Task: estimate the DFT-LDA result for Mn2Fe4Al3In3 (space group I4/mmm) (remark: doubtful: it includes the strain energy of another functional's geometry).
Answer: E_f 0.17 eV atom⁻¹

Q: What does Tersoff (force field) give for SiO2 (space group C2) ([100] axis strained uniaxially by -1.5%)?
A: The energy relative to the unstrained structure is 0.969 meV per atom and the uniaxial stress (tension positive) is -1.072 GPa.

Task: estimate the OFR2 result for MoCo3 (space group Pm-3m).
Answer: E_f 0.00 eV atom⁻¹
When MoCo3 (P63/mmc) is measured, the formation enthalpy is -21.2 kJ/mol (298 K, solid-electrolyte emf data).

Q: What does DFT (PBEsol) give for the Nb-Pd-Al compound NbPd2Al (space group P4/mmm)?
A: The C13 is 166.7 GPa, the C33 is 259.3 GPa, the C44 is 119.2 GPa, the free-carrier plasma energy averaged over all directions is 5.841 eV, the ωp (basal plane) is 6.280 eV and the Drude plasma energy ħω_p along the c axis is 4.844 eV.

Q: What does DFT (r2SCAN) give for ordered Mg0.5Zn0.5O (space group P4/nmm) (pressure: 2 GPa)?
A: The volume change is -1.067 %.

Q: What does PET-OMat-S (machine-learned potential) give for ordered GaP0.25As0.5Sb0.25 (space group I-42m)?
A: The frequency of the lowest Γ-point optical mode (negative values denote imaginary frequencies) is 73.30 cm^-1, the Tr(κL)/3 at 300 K is 19.61 W m-1 K-1, the κ_lat ⊥ c at 300 K is 20.24 W m-1 K-1, the c-axis component of the lattice thermal conductivity tensor at 300 K is 18.35 W m-1 K-1 and the average lattice thermal conductivity of the isotopically pure crystal at 300 K is 20.00 W m-1 K-1.

Task: estimate the PBEsol+U result for the zinc titanium fluoride ZnTiF6 (space group Fm-3m).
Answer: frequency of the lowest Γ-point optical mode (negative values denote imaginary frequencies) -72.98 cm^-1

Task: estimate the BEEF-vdW result for Y2C electride (space group R-3m) (+1.6% biaxial strain in the (0001) plane, other dimensions held).
Answer: density of states within about 0.2 eV of the Fermi energy 0.937 states/eV per atom, mean Fermi velocity ⟨vF⟩ 1.971 10⁵ m/s, energy relative to the unstrained structure 6.806 meV per atom and mean in-plane stress (negative in compression) 2.906 GPa